{"formula": "MnB2GeO6", "sg": "R-3", "case": "spins ferromagnetic", "xc": "mTASK", "magnetic moment per atom [Bohr magnetons per atom]": 0.50}
{"formula": "CoPt6In", "sg": "#123", "xc": "BEEF-vdW", "remark": "not the ground state", "magnetic moment per atom [Bohr magnetons per atom]": 0.43}
{"formula": "Cd3MnTe4", "sg": "#160", "case": "spins alternating (10-10) planes", "xc": "Hartree-Fock", "magnetic moment per atom [Bohr magnetons per atom]": 0.00}
{"formula": "Fe6In2SnSb", "sg": "#187", "xc": "DFT (PBEsol)", "magnetic moment per atom [Bohr magnetons per atom]": 1.24}
{"formula": "BaYMn4P4", "sg": "#123", "case": "at 1.5 GPa", "xc": "HSE06 hybrid DFT", "magnetic moment per atom [Bohr magnetons per atom]": 1.70}
{"formula": "L21 Co2FeAl", "xc": "AM05", "magnetic moment per atom [Bohr magnetons per atom]": 1.23, "experimental value": "saturation moment per atom = 1.38 μB"}
{"formula": "Mn2Ga5", "sg": "#127", "case": "-1.5% biaxial strain in the (001) plane", "xc": "DFT (PBEsol)", "magnetic moment per atom [Bohr magnetons per atom]": 0.57, "experimental value": "unstrained Mn2Ga5 (P4/mbm): saturation moment per atom = 0.3871 μB (magnetisation measurement)"}
{"formula": "defect chalcopyrite cobalt thiogallate", "case": "spins parallel", "xc": "MN15-L", "magnetic moment per atom [Bohr magnetons per atom]": 0.43}
{"formula": "Cr3GaC2", "sg": "P63/mmc", "case": "+1% uniaxial strain along [11-20]", "xc": "r2SCAN meta-GGA", "magnetic moment per atom [Bohr magnetons per atom]": 0.77}
{"formula": "MnFe11Ir4", "sg": "Pm-3m", "case": "-1.6% biaxial strain in the (001) plane", "xc": "DFT (PBEsol)", "magnetic moment per atom [Bohr magnetons per atom]": 2.06}
{"formula": "GdSH", "sg": "#129", "xc": "r2SCAN+SOC", "magnetic moment per atom [Bohr magnetons per atom]": 2.33}
{"formula": "CrNi5Cu2", "sg": "#139", "xc": "DFT-LDA", "magnetic moment per atom [Bohr magnetons per atom]": 0.16}
{"formula": "Cs2FeBrF6", "sg": "#139", "case": "-2.4% uniaxial strain along [110]", "xc": "rMS-RPBEl", "magnetic moment per atom [Bohr magnetons per atom]": 0.30}
{"formula": "CoAu2PdIn", "sg": "#156", "xc": "r2SCAN meta-GGA", "magnetic moment per atom [Bohr magnetons per atom]": 0.34}
{"formula": "nickel (Ni)", "sg": "#225", "case": "+1% biaxial strain in the (110) plane", "xc": "LDA (VWN)", "magnetic moment per atom [Bohr magnetons per atom]": 0.59, "experimental value": "unstrained Ni (Fm-3m): saturation moment per atom = 0.616 μB (near 0 K)"}
{"formula": "Mn5ZnGa4", "sg": "#123", "case": "+2.4% biaxial strain in the (001) plane", "xc": "r2SCAN meta-GGA", "magnetic moment per atom [Bohr magnetons per atom]": 1.41}
{"formula": "Ta8NiC4S8", "sg": "#166", "xc": "r2SCAN meta-GGA", "magnetic moment per atom [Bohr magnetons per atom]": 0.08}
{"formula": "FeCo2Pb", "sg": "#225", "case": "on the lattice of FeCo2Ga", "xc": "vdW-DF2", "magnetic moment per atom [Bohr magnetons per atom]": 1.22}
{"formula": "Fe5Al3", "sg": "#65", "case": "+1.5% uniaxial strain along [001], other dimensions held", "xc": "r2SCAN meta-GGA", "remark": "doubtful: it relaxed to a cell whose proportions differ from the given one's by over 8%", "magnetic moment per atom [Bohr magnetons per atom]": 1.53}
{"formula": "Ta3Co7FeAl", "sg": "P3m1", "xc": "HSE06 hybrid DFT", "magnetic moment per atom [Bohr magnetons per atom]": 1.37}
{"formula": "ZrVMoN3", "sg": "#107", "case": "on the lattice of ZrTiMoN3", "xc": "SCAN", "remark": "doubtful: the cells may be in different spin or electronic states, so their differences needn't come from the stated change", "magnetic moment per atom [Bohr magnetons per atom]": 0.14}
{"formula": "Ba2Mn2O5", "sg": "#123", "xc": "r2SCAN meta-GGA", "remark": "not the ground state", "magnetic moment per atom [Bohr magnetons per atom]": 0.89}
{"formula": "EuCuSF", "sg": "#129", "case": "+2% uniaxial strain along [001]", "xc": "HSE06 hybrid DFT", "magnetic moment per atom [Bohr magnetons per atom]": 1.75}
{"formula": "Co2Ag3Cu3", "sg": "#38", "case": "+1.5% shear strain between [010] and [001]", "xc": "DFT (PBEsol)", "magnetic moment per atom [Bohr magnetons per atom]": 0.39}